[HSE] AlGa₂N₅Sc₂ [R3m], neutral interstitial F atom (Fᵢ), supercell of 40 atoms (remark: doubtful: the cell, or its vacuum, may be too small for this result): calculated largest spacing between adjacent energy levels near the Fermi level = 1.536 eV
[HSE] Pb₂Se₂SnTe [P3̄m1]: calculated largest spacing between adjacent energy levels near the Fermi level = 0.536 eV, calculated HOMO-LUMO gap = 0.536 eV
[LDA] chalcopyrite CuGaS2 [I-42d], Re substituting for Ga, 1 in 8 (remark: doubtful): calculated largest spacing between adjacent energy levels near the Fermi level = 0.420 eV; vs lab value: undoped CuGaS2 (I-42d): band gap = 2.5 eV (77 K, direct, A transition, E parallel c, wavelength derivative reflectivity)
[LDA] CaF₈HfLi₂ [I4̄], Zn substitutional on Li (ZnLi) (site 2 of 2), 1 out of 4: calculated largest spacing between adjacent energy levels near the Fermi level = 4.702 eV, calculated HOMO-LUMO gap = 0.000 eV
[vdW-DF-cx] MgS₅Se₃Zn₇ [Cm]: calculated largest spacing between adjacent energy levels near the Fermi level = 1.704 eV, calculated HOMO-LUMO gap = 1.704 eV
[r2SCAN+D3(BJ)] HfO₅Y₂ [C2/c], In substitutional on Hf (InHf), 1 out of 4: calculated largest spacing between adjacent energy levels near the Fermi level = 4.988 eV, calculated HOMO-LUMO gap = 0.000 eV
[HSE] stannite Cu2CdGeSe4 [I-42m], As substituting for Se, 1 in 16: calculated largest spacing between adjacent energy levels near the Fermi level = 0.607 eV, calculated HOMO-LUMO gap = 0.000 eV; vs lab value: undoped Cu2CdGeSe4 (tetragonal stannite, I-42m): band gap = 1.2 eV (single crystal, 300 K, optical absorption)
[r²SCAN] Br₂IK [R3̄m], Te substitutional on Br (TeBr), 1 out of 14: calculated largest spacing between adjacent energy levels near the Fermi level = 0.721 eV
[HSE] CrF₄Sr [I4/mcm], neutral Sr interstitial (Srᵢ), supercell of 24 atoms: calculated largest spacing between adjacent energy levels near the Fermi level = 1.853 eV, calculated HOMO-LUMO gap = 1.853 eV, total spin moment per cell = 18 μB
[HSE] 6H-SZn: calculated largest spacing between adjacent energy levels near the Fermi level = 3.408 eV, calculated HOMO-LUMO gap = 3.408 eV; vs lab value: band gap = 3.84 eV (6H)
[SCAN0] AlAs₃GaIn [C2]: calculated largest spacing between adjacent energy levels near the Fermi level = 2.165 eV, calculated HOMO-LUMO gap = 2.165 eV
[HSE] MgZn3S4 [I-42m], Sb substituting for S, 1 in 16 (remark: doubtful): calculated largest spacing between adjacent energy levels near the Fermi level = 1.471 eV, total spin moment per cell = 1 μB, largest on-site spin moment = 0.459 μB; vs lab value: Zn0.75Mg0.25S (alloy, P63mc): band gap = 3.95 eV (film, 300 K, optical transmission)
[r2SCAN+D3(BJ)] HfZr2SnSe8 [P-3m1], neutral Hf vacancy, 48-atom cell (remark: doubtful: the cell, or its vacuum, may be too small for this result): calculated largest spacing between adjacent energy levels near the Fermi level = 0.435 eV, calculated HOMO-LUMO gap = 0.435 eV
[HSE06+D3(BJ)] ISiTe [C2/m], Se substitutional on Te (SeTe), 8.33% Se substitution (remark: doubtful: differences from other cells or methods may come from unequal k-meshes, smearings or other settings): calculated largest spacing between adjacent energy levels near the Fermi level = 1.713 eV, calculated HOMO-LUMO gap = 1.713 eV
[optB86b-vdW] Nb₂O₆Sn [C2/c], Zr substitutional on Nb (ZrNb), 25% Zr substitution (remark: doubtful: the moment doesn't fit the electron count, so bands are partly filled on this k-mesh): calculated largest spacing between adjacent energy levels near the Fermi level = 1.284 eV, calculated HOMO-LUMO gap = 0.000 eV; vs lab value: undoped Nb2O6Sn (C2/c): optical gap = 2.33 eV (roughly, with about 2.45 eV in most powders from a flux, at an unstated temperature, by diffuse reflectance)
[HSE] alpha-B [R3̄m]: calculated largest spacing between adjacent energy levels near the Fermi level = 2.044 eV, calculated HOMO-LUMO gap = 2.044 eV; vs lab value: B (β, R-3m): band gap = 1.53 eV (direct)